O13Pb4Sn2Ta2 in No. 44 by optB88-vdW -> calculated energy band gap 1.43 eV
O6PbSnTi2 in No. 99 by PBEsol -> calculated energy band gap 1.08 eV
LuNi2B2C in I4/mmm, at 2 GPa by PBE -> calculated energy band gap 0.00 eV; vs measured: LuNi2B2C (I4/mmm) at ambient pressure: band gap = 0 eV (a metal, no gap)
AlAs3In3P in No. 156 by LDA -> calculated energy band gap 0.28 eV
B3In2N4P in No. 44 by PBEsol -> calculated energy band gap 0.00 eV
NbO8ScSi2 in No. 119 by PBE -> calculated energy band gap 2.87 eV
Al3GaIn2P6 in No. 8, under uniaxial strain of -1% in the [010] direction by HSE06@PBE -> calculated energy band gap 2.02 eV
Mo3SSe5, freestanding sheet, biaxial strain ε∥ = -0.75% by HSE06 -> calculated energy band gap 2.05 eV